First-principles data

r2SCAN0 gives pyrite-type manganese diselenide (remark: in its own antiferromagnetic order) a net magnetic moment of 0.00 μB per atom. As measured, MnSe2 (P-3m1) has a saturation moment per atom of 1.3 μB (monolayer, film, approximate, MBE-grown on GaSe-seeded GaAs). HSE06+D3 gives CsLiSO$_{4}$ (lithium cesium sulfate) (Pnma, orthorhombic) a calculated least direct gap of 7.30 eV. vdW-DF-cx gives fluorite calcium fluoride a bulk modulus of 83 GPa. Experiment gives it a bulk modulus of 84.1 GPa (single crystal, 298 K, from single-crystal elastic constants). vdW-DF-cx predicts that CuSO$_{4}$·5H$_{2}$O (P$\bar{1}$, triclinic) has a lattice constant a of 5.968 Å, a lattice constant b of 6.007 Å, a lattice constant c of 10.797 Å, a cell angle α of 77.77 degrees, a cell angle β of 82.27 degrees and a cell angle γ of 73.32 degrees. Measurements on CuSO4·5H2O (P-1) find a = 5.968, b = 6.096, c = 10.637 Å (single crystal, 100 K, single-crystal X-ray diffraction, on the paper's own axes). DFT-HSE06 predicts that B2 rhodium aluminide (Pm$\bar{3}$m, cubic) has a volume of 13.1 Å³ per atom. SCAN gives MoBr$_{3}$ (molybdenum tribromide) (Pmmn, orthorhombic) a volume of 30.6 Å³ per atom. Measurements on it find a volume of 28.53 Å³/atom (diffraction). DFT (LDA) gives CdCl2-type nickel(II) iodide (R$\bar{3}$m, rhombohedral) a formation energy of -0.08 eV per atom. When it is measured, the formation enthalpy is -86 kJ/mol (298 K). DFT-HSE06 predicts that rhombohedral silver tantalate (R3c, rhombohedral) has a calculated least direct gap of 3.61 eV. revPBE predicts that Cs (cesium) (Im$\bar{3}$m, cubic) has a volume of 129.4 Å³ per atom. Measurements on it find a volume of 111.66 Å³/atom (78 K, diffraction). PBE+U gives wolframite-type magnesium molybdate (P2/c, monoclinic) an electronic permittivity of 4.73. rVV10 predicts that KOs2O6 (Fd-3m) has a net magnetic moment of 0.00 μB per atom. AM05 predicts that NiCO3 (R-3c) has a volume of 8.8 Å³ per atom. Experiment gives NiCO3 (R-3c) a volume of 9.05 Å³/atom (diffraction).